Computed values

aluminum monotelluride (R-3m), (0001) in-plane biaxial strain of +0.75% by r2SCAN+D3(BJ) (remark: doubtful: two programs disagree under rev-vdW-DF2) => c 25.82 Å, strain along the (0001) plane normal -0.434 %
3R-copper gallium oxide, (10-10) in-plane biaxial strain of -0.5% by HSE => c 17.05 Å, ρ 6.287 g/cm³, average nearest-neighbor distance ⟨dNN⟩ 1.880 Å, shortest bond length from Ga to its first coordination sphere 1.984 Å, longest Ga–neighbour distance in the first coordination sphere 1.994 Å, strain along the (10-10) plane normal 0.378 % [lab value: unstrained CuGaO2 (R-3m): density 6.034 g/cm³ (X-ray); unstrained CuGaO2 (delafossite, R-3m): a = 2.977, c = 17.171 Å]
BaPb3O4 (I4mm), +0.75% strain applied along the [100] axis by r²SCAN => c 9.867 Å, ρ 8.008 g/cm³, average nearest-neighbor distance ⟨dNN⟩ 2.343 Å, shortest bond length from Ba to its first coordination sphere 2.557 Å, longest Ba–neighbour distance in the first coordination sphere 2.557 Å, mean transverse strain ε_trans -0.491 %
Mg2AgInSe4 (I-42m), (100) in-plane biaxial strain of -1.5% by r²SCAN => c 11.59 Å, ρ 4.532 g/cm³, average nearest-neighbor distance ⟨dNN⟩ 2.583 Å, shortest bond length from Ag to its first coordination sphere 2.659 Å, longest Ag–neighbour distance in the first coordination sphere 2.659 Å, strain along the (100) plane normal 2.063 %
AgZnVO4 (I-4), (100) in-plane biaxial strain of -0.8% by HSE => c 8.119 Å, ρ 4.392 g/cm³, average nearest-neighbor distance ⟨dNN⟩ 1.834 Å, shortest bond length from Ag to its first coordination sphere 2.385 Å, longest Ag–neighbour distance in the first coordination sphere 2.389 Å, strain along the (100) plane normal 1.007 %
Pb6ZnSTe6 (R3m) by HSE (remark: doubtful: two programs disagree under PBEsol) => c 78.49 Å
NaMg2AlS4 (I-42m), (100) in-plane biaxial strain of +1.2% by r²SCAN => c 10.27 Å, ρ 2.054 g/cm³, average nearest-neighbor distance ⟨dNN⟩ 2.369 Å, shortest bond length from Mg to its first coordination sphere 2.471 Å, longest Mg–neighbour distance in the first coordination sphere 2.479 Å, strain along the (100) plane normal -1.311 %
Cu2InGaS4 (I-4), -0.75% uniaxial strain along [110] by HSE => c 10.92 Å, ρ 4.528 g/cm³, average nearest-neighbor distance ⟨dNN⟩ 2.328 Å, shortest bond length from In to its first coordination sphere 2.468 Å, longest In–neighbour distance in the first coordination sphere 2.470 Å, mean transverse strain ε_trans 0.222 %
Sr2MnO4 (I4/mmm), (100) in-plane biaxial strain of +2.4% by r²SCAN (remark: not the ground state) => c 12.76 Å, ρ 5.254 g/cm³, average nearest-neighbor distance ⟨dNN⟩ 2.115 Å, shortest bond length from Sr to its first coordination sphere 2.606 Å, longest Sr–neighbour distance in the first coordination sphere 2.704 Å, strain along the (100) plane normal -1.151 % [lab value: unstrained Sr2MnO4 (β, K2NiF4 type, I4/mmm): a = 3.787, c = 12.496 Å]
InCu2Sn4 (R-3m), +2% biaxial strain in the (11-20) plane by r²SCAN => c 28.45 Å, ρ 7.262 g/cm³, average nearest-neighbor distance ⟨dNN⟩ 2.757 Å, shortest bond length from In to its first coordination sphere 2.847 Å, longest In–neighbour distance in the first coordination sphere 3.162 Å, strain along the (11-20) plane normal -2.001 %
ordered Ge0.5Si0.5C (P-6m2), -1% strain applied along the [11-20] axis by r2SCAN+D3(BJ) => c 6.992 Å, ρ 3.478 g/cm³, average nearest-neighbor distance ⟨dNN⟩ 1.809 Å, shortest bond length from Si to its first coordination sphere 1.808 Å, longest Si–neighbour distance in the first coordination sphere 1.816 Å, mean transverse strain ε_trans 0.202 %
Fe4Ir (I4/m), +2% uniaxial strain along [110] by r²SCAN => c 2.886 Å, ρ 11.01 g/cm³, average nearest-neighbor distance ⟨dNN⟩ 2.511 Å, shortest bond length from Fe to its first coordination sphere 2.500 Å, longest Fe–neighbour distance in the first coordination sphere 3.040 Å, mean transverse strain ε_trans -0.673 %
hafnium ditelluride (R-3m) by r2SCAN+D3(BJ) (remark: doubtful) => c 41.17 Å
NaCdSb (P6_3/mmc) by HSE (remark: doubtful: two programs disagree under PBEsol) => c 8.632 Å
YbMn2Sb2 (P-3m1) by GGA-PBEsol (remark: doubtful) => c 7.119 Å [lab value: a = 4.526, c = 7.445 Å (X-ray diffraction)]
MgAg2SnSe4 (I-42m), (100) in-plane biaxial strain of -0.5% by HSE => c 12.41 Å, ρ 5.082 g/cm³, average nearest-neighbor distance ⟨dNN⟩ 2.584 Å, shortest bond length from Mg to its first coordination sphere 2.607 Å, longest Mg–neighbour distance in the first coordination sphere 2.607 Å, strain along the (100) plane normal 0.726 %
YMn2Ga2C (P4/mmm), -1% strain applied along the [100] axis by r²SCAN => c 5.557 Å, ρ 6.514 g/cm³, average nearest-neighbor distance ⟨dNN⟩ 2.275 Å, shortest bond length from Y to its first coordination sphere 2.778 Å, longest Y–neighbour distance in the first coordination sphere 3.433 Å, mean transverse strain ε_trans 0.260 %
KMnSe2 (I-4m2) by GGA-PBEsol (remark: doubtful) => c 13.47 Å
FeRh2In (P4/mmm), -3% strain applied along the [100] axis by r²SCAN => c 6.267 Å, ρ 10.52 g/cm³, average nearest-neighbor distance ⟨dNN⟩ 2.645 Å, shortest bond length from In to its first coordination sphere 2.768 Å, longest In–neighbour distance in the first coordination sphere 3.166 Å, mean transverse strain ε_trans 1.240 %
hexagonal indium nitride, (10-10) in-plane biaxial strain of -4.5% by r²SCAN => c 5.470 Å, ρ 7.191 g/cm³, average nearest-neighbor distance ⟨dNN⟩ 2.134 Å, shortest bond length from In to its first coordination sphere 2.134 Å, longest In–neighbour distance in the first coordination sphere 2.141 Å, strain along the (10-10) plane normal 4.282 % [lab value: unstrained InN (hexagonal, P63mc): a = 3.54, c = 5.704 Å, density 6.88 g/cm³ (298 K)]
Mg2Y3Sc (P4/mmm), -3% strain applied along the [100] axis by r²SCAN => c 12.58 Å, ρ 3.553 g/cm³, average nearest-neighbor distance ⟨dNN⟩ 3.321 Å, shortest bond length from Y to its first coordination sphere 3.307 Å, longest Y–neighbour distance in the first coordination sphere 4.310 Å, mean transverse strain ε_trans 1.182 %
LuCuO2 (P6_3/mmc), (10-10) in-plane biaxial strain of -1.5% by r²SCAN => c 11.21 Å, ρ 7.899 g/cm³, average nearest-neighbor distance ⟨dNN⟩ 1.900 Å, shortest bond length from Lu to its first coordination sphere 2.212 Å, longest Lu–neighbour distance in the first coordination sphere 2.231 Å, strain along the (10-10) plane normal 1.291 %
Li2HOCl (P4mm) by r2SCAN+D3(BJ) (remark: doubtful) => c 3.691 Å
CsLi2BiBr6 (R-3), (10-10) in-plane biaxial strain of +0.5% by r²SCAN => c 26.43 Å, ρ 3.686 g/cm³, average nearest-neighbor distance ⟨dNN⟩ 2.850 Å, shortest bond length from Br to its first coordination sphere 2.742 Å, longest Br–neighbour distance in the first coordination sphere 2.873 Å, strain along the (10-10) plane normal -0.271 %